Calculated properties

According to PET-OMat-S (machine-learned potential), tetragonal CuLiSc₂Se₄ (#121) (remark: without LO-TO splitting) has a highest zone-center phonon of 301 cm-1.
At the PET-OMat-S (machine-learned potential) level, orthorhombic AgBr₄Cu₂K (#23) (remark: without LO-TO splitting) shows a highest zone-center phonon of 291 cm-1.
At the LAK level, tetragonal AuGaScTi (#99) (at the lattice parameters of ScTiIrGa) shows a density of states within about 0.2 eV of the Fermi level of 0.807 states/eV per atom and a mean Fermi velocity of 3.117 10⁵ m/s.
At the HSE03 level, cubic Pb₅Si₃ (#215) shows a calculated band gap of 0.00 eV.
According to DFT (r2SCAN), Ga2BNAs2 (Cm) has a volume of 15.7 Å³/atom.
At the DFT (r2SCAN) level, tetragonal CaF₄Mg (#88) shows a lowest optical phonon at the zone centre (negative if imaginary) of 65.65 cm⁻¹, a mean electronic relative permittivity of 2.084, a long-wavelength refractive index (mean over directions) of 1.444 and a birefringence (extraordinary less ordinary index) of 0.003.
According to PET-MAD-S 1.6 (machine-learned potential), alpha-Ti (+2.4% (101̄0) biaxial strain) has a volume of 17.9 Å³/atom. In experiments on unstrained Ti (P63/mmc), the volume is 17.66 Å³/atom (diffraction).
According to DFT (LDA), rhombohedral CHfNNb (#160) has a resistivity times mean free path, ρλ (in the basal plane) of 7.778 10⁻¹⁶ Ω m² and a resistivity times mean free path, ρλ (along c) of 13.47 10⁻¹⁶ Ω m².
At the DFT-PBEsol level, tetragonal Ca₂LiOSb (#123) shows an elastic constant C33 of 96.52 GPa, an elastic constant C44 of 55.58 GPa, a Poisson's ratio (Hill average) of 0.186, a longitudinal speed of sound in a polycrystal of 5.697 km/s, a transverse speed of sound in a polycrystal of 3.539 km/s and an elastic Debye temperature of 432.5 K.
According to DFT (r2SCAN), orthorhombic Hf₆Ir₂Mn₃Ni (#71) has a density of states within about 0.4 eV of the Fermi level of 0.382 states/eV per atom, a spin polarisation near the Fermi level of 16.85 %, a highest zone-centre vibration of the computed cell of 229.9 cm⁻¹, a largest spin moment on one atom of 0.797 μB and an energy of mixing from Hf2MnIr and Hf2MnNi in the Fm-3m structure of 1.166 meV/atom.
According to DFT (r2SCAN), cubic AlCoMnTa (#216) (at 4.5 GPa) has a volume of 12.6 Å³/atom.
According to DFT-PBEsol, rhombohedral Pb₂Si₃Sn₅ (#160) has a calculated band gap of 0.00 eV.
At the MACE-MPA-0 (machine-learned potential) level, tetragonal Au₇Mn (#139) (remark: doubtful) shows a volume of 17.8 Å³/atom.
According to TASK, Ac2Lu2Te5S (Cm) has a calculated band gap of 1.06 eV.
At the DFT (r2SCAN) level, Hg3PClI2 (Pm) shows a lowest optical phonon at the zone centre (negative if imaginary) of 23.21 cm⁻¹.
According to PBEsol+D3(BJ), GaBN2 (Pmc21) (remark: doubtful: it includes the strain energy of another functional's geometry) has an energy of mixing from GaN and BN in the P63mc structure of 240.5 meV/atom.
At the DFT (r2SCAN) level, La2TaNbS8 (C2) shows a volume of 23.6 Å³/atom.
According to revM11, trigonal Al₅As₃Bi₃In (#156) has a calculated smallest direct gap of 4.098 eV.
At the PET-OMAD-S (machine-learned potential) level, monoclinic BaLaN₄ (#5) shows a formation energy of -0.68 eV/atom.
At the PET-OMat-S (machine-learned potential) level, trigonal Cd₂MgO₃ (#164) (-0.75% (0001) biaxial strain) shows a volume of 12.2 Å³/atom.
According to r²SCAN+D3(BJ), monoclinic PtS₃SeSn (#8) (uniaxial strain ∥ [001]: +2%) (remark: without LO-TO splitting) has a highest zone-center phonon of 330 cm-1.
At the DFT (r2SCAN) level, orthorhombic AlInO₄Zn (#74) shows a formation energy of -2.25 eV/atom.
According to DFT-PBEsol, hollandite TiO2 (I4/m) (remark: doubtful: two programs disagree under PBEsol) has a mean lattice thermal conductivity at 300 K of 4.959 W/(m K), a lattice thermal conductivity across the c axis at 300 K of 3.599 W/(m K), a lattice thermal conductivity along the c axis at 300 K of 7.679 W/(m K) and a mean lattice thermal conductivity at 300 K with a single isotope of each element of 4.968 W/(m K). In the lab, TiO2 (phase not stated) shows a thermal conductivity of 8.48 W/(m K) (polycrystal, 300 K) and a thermal conductivity of 12.6 W/(m K) (along c, 309 K). In the lab, TiO2 (tetragonal) shows a thermal conductivity of 8.4 W/(m K) (single crystal, in the basal plane, 298 K).
According to DFT-PBEsol, tetragonal GeMg₂O₄ (#121) (remark: without LO-TO splitting) has a highest zone-center phonon of 736 cm-1. In the lab, GeMg2O4 (Fd-3m) shows a highest zone-centre phonon of 777 cm⁻¹ (powder, Raman).
According to r²SCAN+D3(BJ), pyrophyllite dehydroxylate (Al₂O₁₁Si₄) (uniaxial strain ∥ [010]: -1.5%) has an energy relative to the unstrained cell of 1.457 meV/atom and a uniaxial stress, positive in tension of -2.401 GPa.
At the HISS+SOC level, monoclinic CaI₄Sr (#10) shows a calculated band gap of 4.76 eV.
At the PET-OMat-S (machine-learned potential) level, monoclinic Cu₂TaW (#6) shows a volume of 14.5 Å³/atom.
At the hybrid DFT (HSE06) level, alpha-AgAlO₂ ((101̄0)-plane biaxial strain: +2.4%, cell clamped out of plane) shows a calculated band gap of 2.55 eV. When unstrained AgAlO2 (3-layer polytype, R-3m) is measured, the band gap is 3.2 eV (powder, diffuse reflectance).
At the DD-r²SCANH level, orthorhombic CdClI₃Rb₂ (#71) shows a calculated band gap of 4.12 eV.
At the DFT-PBEsol level, triclinic Cu₂MgS₂SeSiTe (#1) (remark: doubtful) shows a hole mass (harmonic mean over directions) of 0.472 m_e.
According to DFT (r2SCAN), tetragonal BeCu₂S₄Si (#121) has a lowest optical phonon at the zone centre (negative if imaginary) of 109.5 cm⁻¹, a mean lattice thermal conductivity at 300 K of 9.545 W/(m K), a lattice thermal conductivity across the c axis at 300 K of 10.13 W/(m K), a lattice thermal conductivity along the c axis at 300 K of 8.365 W/(m K) and a mean lattice thermal conductivity at 300 K with a single isotope of each element of 9.646 W/(m K).
At the hybrid DFT (HSE06) level, cubic BaHf₂KO₆ (#225) shows a formation energy of -2.92 eV/atom.